When rhombohedral RhPbF6 (space group R-3, no. 148) is calculated with r2SCAN meta-GGA, the net magnetic moment is 0.12 μB per atom.
When D03 triiron silicide (+1.2% strain applied along the [001] axis) is calculated with DFT (PBEsol), the net magnetic moment is 1.19 μB per atom. In the lab, unstrained Fe3Si (Fm-3m) shows a saturation moment per atom of 1.2 μB (saturation magnetization).
We ran PBEsol+SOC on tetragonal Ni5Co (space group P4/mmm, no. 123) (+1.5% (001) biaxial strain) and found that its net magnetic moment is 0.78 μB per atom.
When cubic copper aluminate (space group Fd-3m, no. 227) (pressure: 6 GPa) is calculated with DFT (PBEsol), the net magnetic moment is 0.14 μB per atom.
When CoAu4Cu5 (space group P3m1) is calculated with SOGGA, the net magnetic moment is 0.18 μB per atom.
When monoclinic MnAgNaTe2 (space group Cm, no. 8) (pressure: 0.5 GPa) is calculated with DFT (PBEsol), the net magnetic moment is 0.00 μB per atom.
When monoclinic TiScNa2O4 (space group P2/m, no. 10) is calculated with TASK, the net magnetic moment is 0.12 μB per atom.
When tetragonal Ni8Pt (space group I4/mmm, no. 139) is calculated with HSE06 hybrid DFT, the net magnetic moment is 0.81 μB per atom.
When trigonal Ni3PtCo2 (space group P3m1, no. 156) (-3.6% biaxial strain parallel to (0001), zero out-of-plane strain) is calculated with DFT (PBEsol), the net magnetic moment is 0.89 μB per atom.
When cubic Ga4V (space group Im-3m, no. 229) (using the MnGa4 cell parameters) is calculated with DFT (PBEsol), the net magnetic moment is 0.11 μB per atom.
When NaLi2MoO4 (space group I-42m) is calculated with r²SCAN-L, the net magnetic moment is 0.12 μB per atom.
When trigonal MnSrF6 (space group P312, no. 149) (using the CaMnF6 cell parameters) is calculated with SCAN, the net magnetic moment is 0.38 μB per atom.
When tetragonal Zn4Li3Mn (space group P4/mmm, no. 123) is calculated with DFT (PBEsol), the net magnetic moment is 0.33 μB per atom.
When tetragonal Pt2CoSc3 (space group P4/mmm, no. 123) (pressure: 12 GPa) is calculated with r2SCAN meta-GGA (remark: doubtful), the net magnetic moment is 0.15 μB per atom.
When MnIr2Ge (space group Fm-3m) (on the lattice of ZnIr2Ge) is calculated with LDA (VWN), the net magnetic moment is 1.19 μB per atom.
We ran DFT (PBEsol) on orthorhombic GaCo3Mn2 (space group Cmmm, no. 65) and found that its net magnetic moment is 1.34 μB per atom.